Calculated properties

When Sr2TaSnO6 in P4/mmm, tetragonal is calculated with GGA-PBE, the V/N is 14.3 Å³/atom.

Measurements on ScP (Fm-3m) at ambient pressure find a volume of 18.74 Å³/atom (diffraction). When rock-salt ScP in Fm-3m, cubic (at 12 GPa) is calculated with MACE-MPA-0 (machine-learned potential), the V/N is 17.0 Å³/atom.

As measured, Sn (Fd-3m) has a = 6.49 Å (α (grey, cubic)) and a density of 5.77 g/cm³ (α (gray), 293 K). We ran GGA-PBEsol on gray tin (Sn) and found that its unit cell dimension a is 6.540 Å, its crystal density is 5.639 g cm⁻³, its average distance from each atom to its closest neighbor is 2.832 Å, its distance from tin to the closest atom in its first coordination shell is 2.832 Å and its maximum first-shell bond length around tin is 2.832 Å.

We ran GGA-PBEsol on beta-Ge3N4 (+2.4% biaxial strain in the (0001) plane, other dimensions held) and found that its average distance from each atom to its closest neighbor is 1.870 Å, its distance from nitrogen to the closest atom in its first coordination shell is 1.869 Å and its maximum first-shell bond length around nitrogen is 1.892 Å.

When Ba2ZrSnO6 in Fm-3m, cubic (+2.4% shear strain between [001] and [110]) is calculated with rev-vdW-DF2 (remark: doubtful), the direction-averaged hole mass mh (harmonic mean) is 1.214 mₑ.

When IrNi3GeSi3 in Pm, monoclinic (+0.75% biaxial strain in the (001) plane) is calculated with PET-MAD-S 1.6 (machine-learned potential), the V/N is 13.0 Å³/atom.

We ran HSE06@PBE on SbTaCl8 in P2, monoclinic and found that its computed min. direct gap is 3.084 eV.

We ran DFT-LDA on InGa4P4Sb in R3m, rhombohedral and found that its V/N is 22.5 Å³/atom.

When Mo (Im-3m) is measured, the volume is 15.59 Å³/atom (diffraction). We ran DFT-LDA on Mo in I4/mmm, tetragonal and found that its V/N is 15.4 Å³/atom.

As measured, unstrained MoN (P63mc) has a volume of 10.01 Å³/atom (diffraction). We ran MACE-MPA-0 (machine-learned potential) on δ-MoN in P6_3mc, hexagonal (-1.5% uniaxial strain along [0001]) and found that its V/N is 9.9 Å³/atom.

When Mg2CdZnS4 in P4mm, tetragonal is calculated with GGA-PBEsol, the crystal density is 4.161 g cm⁻³, the average distance from each atom to its closest neighbor is 2.552 Å, the unit cell dimension a is 3.686 Å, the c is 10.42 Å and the average S-site bond length (6 nearest neighbors) is 2.606 Å.

When a two-dimensional structure of AgBiCl4 is calculated with HSE, the EA is 4.26 eV.

We ran WC on Pb2Au3Sb3O8 in R32, rhombohedral and found that its DOS within ~0.4 eV of EF is 0.378 states/eV per atom.

When Ti3W3Al2C4 in P3m1, trigonal is calculated with GGA-PBE, the enthalpy of formation is -0.53 eV/atom.

When SnMgO2 in P4mm, tetragonal (at 4 GPa) is calculated with r²SCAN+D3(BJ), the volumetric strain is -11.77 %.

We ran HSE06@PBE on Ga2AlPAs2 in P3m1 (+1% biaxial strain in the (0001) plane) and found that its computed band gap is 1.39 eV.

We ran r²SCAN+rVV10 on Hf3TiS8 in P-3m1, trigonal and found that its enthalpy of formation is -1.80 eV/atom.

When ZnSiN2 in P3m1, trigonal is calculated with GGA-PBEsol, the Debye temperature ΘD from the average sound velocity is 670.8 K.

We ran GGA-PBE on MgGeSSe in R3m and found that its single-crystal elastic constant C33 is 88.06 GPa and its single-crystal elastic constant C44 is 25.68 GPa.

We ran GW (G0W0@PBE) on BiTeF in P6_3mc, hexagonal and found that its computed band gap is 1.38 eV.

When Cd3SnTe4 in P4/mmm, tetragonal (on the lattice of Pb3SnTe4) is calculated with r²SCAN (remark: doubtful), the DOS within ~0.2 eV of EF is 0.231 states/eV per atom.

When CsCl-type SiRu (-0.8% biaxial strain in the (001) plane) is calculated with PET-OMat-S (machine-learned potential), the total energy per atom referenced to zero strain is 2.868 meV atom⁻¹ and the half-trace of the in-plane stress tensor (compression negative) is -4.555 GPa.

When In2GaAlS6 in R3, rhombohedral (at 2 GPa) is calculated with GGA-PBE, the V/N is 19.9 Å³/atom.

When NaLaAl2Ge2 in Pmm2, orthorhombic is calculated with GGA-PBE, the crystal density is 4.184 g cm⁻³, the average distance from each atom to its closest neighbor is 2.736 Å, the unit cell dimension a is 4.298 Å, the lattice parameter b is 4.513 Å, the c is 7.388 Å and the average Na-site bond length (12 nearest neighbors) is 3.348 Å.

When MnGa in P2_13, cubic is calculated with GGA-PBE, the net magnetic moment μ is 1.37 μB/atom.

When TiO2 (phase not stated) is measured, the band gap is 3.2 eV. We ran HSE on baddeleyite-type TiO2 and found that its computed band gap is 3.76 eV.

We ran r²SCAN on InBAs2 in P-4m2 and found that its isotropic shear modulus μ (Hill approximation) is 48.97 GPa, its Hill-averaged Young's modulus is 122.8 GPa, its single-crystal elastic constant C11 is 151.3 GPa, its single-crystal elastic constant C12 is 30.27 GPa, its single-crystal elastic constant C13 is 56.58 GPa and its single-crystal elastic constant C33 is 165.9 GPa.

When galena (PbS) (+3.6% shear strain between [001] and [110]) is calculated with GGA-PBE, the total energy per atom referenced to zero strain is 2.203 meV atom⁻¹ and the shear stress component is 0.722 GPa.

When SnHfO3 in R-3, rhombohedral is calculated with rev-vdW-DF2, the direction-averaged hole mass mh (harmonic mean) is 0.578 mₑ.

We ran GGA-PBEsol on WCrCN in I-4m2, tetragonal (at 2 GPa) and found that its volumetric strain is -0.609 %.

We ran GGA-PBEsol on SnGe2O6 in C222, orthorhombic and found that its unit cell dimension a is 5.513 Å, its lattice parameter b is 9.810 Å, its c is 6.154 Å, its crystal density is 3.592 g cm⁻³ and its average distance from each atom to its closest neighbor is 1.774 Å.

We ran SCAN on TaVO5 in Cm, monoclinic and found that its computed min. direct gap is 2.033 eV.